Computed values

ordered Hf0.25Ti0.75S2 (P-4m2, #115) by GFN1-xTB (tight binding) -> cell volume per atom 17.8 Å^3/atom
ordered Ga0.5Al0.5As0.875Sb0.125 (Pm, #6) by GFN1-xTB (tight binding) -> cell volume per atom 23.4 Å^3/atom
Mn3NiN (Pm-3m) by SevenNet-l3i5 (machine-learned potential) -> cell volume per atom 11.3 Å^3/atom [measured: volume = 11.74 Å³/atom (diffraction)]
TaSi (Cmmm) by MACE-MPA-0 (machine-learned potential) -> cell volume per atom 15.5 Å^3/atom
CrB-type GaNd, (010)-plane biaxial strain: +1% by PET-OMat-S (machine-learned potential) -> cell volume per atom 26.8 Å^3/atom [measured: unstrained GaNd (Cmcm): volume = 26.04 Å³/atom (diffraction)]
Co3SeSn2Te (R3m, #160) by DFT (PBEsol) -> cell volume per atom 16.9 Å^3/atom
Sc2MgGeO6 (P21/c, #14) by r2SCAN meta-GGA -> cell volume per atom 10.0 Å^3/atom
2H-BaMnO3 (P63/mmc), +0.75% biaxial strain in the (0001) plane by MACE-MPA-0 (machine-learned potential) -> cell volume per atom 14.6 Å^3/atom [measured: unstrained BaMnO3 (P63/mmc): volume = 13.54 Å³/atom (diffraction)]
VCoSi4 (R-3m) by SevenNet-l3i5 (machine-learned potential) -> cell volume per atom 13.8 Å^3/atom
InBAsSb (Pmm2) by DFT (PBE) -> cell volume per atom 23.7 Å^3/atom
TaCrS4 (Cmmm, #65), uniaxial strain ε = +0.75% along [010] by DFT (PBEsol) -> cell volume per atom 18.5 Å^3/atom
NaSbO3 (sodium antimonate) (P4/mbm, #127) by MACE-MPA-0+D3(BJ) (machine-learned potential) -> cell volume per atom 11.7 Å^3/atom [measured: NaSbO3 (R-3): volume = 12.92 Å³/atom (diffraction)]